compound; symmetry; case; method; remark; theoretical smallest direct gap [eV]; expt.
hexagonal MoSSe; P6_3mc; +2.25% biaxial strain in the (0001) plane; GW (G0W0@PBE); -; 1.813; -
monoclinic PtZrS4; P2/m; +4.5% shear strain between [010] and [001]; LAK; -; 1.203; -
CdZnSe2; I-42d; -; HSE06@PBE; -; 1.597; CdZnSe2 (alloy, F-43m): band gap = 2.1 eV (experimental value quoted from Adachi's 2009 compilation)
MgZnO2; P3m1; -1.5% uniaxial strain along [1-100]; GW (G0W0@LDA); -; 3.626; MgZnO2 (alloy, P63mc): band gap = 4.5 eV (film)
monoclinic Sn3Ge4Te7; C2/m; +3% biaxial strain in the (010) plane, other dimensions held; DFT (PBE); doubtful: the gap is so narrow that the bands may be crossed or inverted; 0.250; -
orthorhombic strontium titanate (SrTiO3); Amm2; -; DFT (PBE); -; 2.512; SrTiO3 (cubic perovskite, Pm-3m): smallest direct gap = 3.75 eV
orthorhombic GeSiO4; Cmmm; -1% uniaxial strain along [100]; GW (G0W0@PBE); -; 5.617; -
LaYO3; P3m1; at 2.5 GPa; HSE06 hybrid DFT; -; 5.922; -
3C-silicon carbide; -; -1% biaxial strain in the (001) plane; DFT-LDA; -; 4.490; unstrained SiC (cubic, F-43m): smallest direct gap = 6.0 eV (300 K)
trigonal Zn2Cd3MgS6; P3m1; -1% biaxial strain in the (0001) plane; HSE06@PBE; -; 2.394; -
ZnPbSeTe; P3m1; -; HSE06 hybrid DFT; -; 1.655; -
Ge2SbBiS5; P3m1; -; GW (G0W0@PBE); -; 0.653; -
tetragonal Zr2CaPbO6; I-42m; -; HSE06@PBE; -; 4.549; -
monoclinic GaLi3K2O4; P2_1/c; +0.8% biaxial strain in the (001) plane; DFT (PBE); -; 3.394; -
Al6P2AsSb3; Pmm2; -; PBE+D4; -; 0.875; -
alpha-PbO2-type tin dioxide; -; -; HSE06@PBE; -; 2.608; SnO2 (Pbcn): band gap = 3.74 eV (film, optical transmission)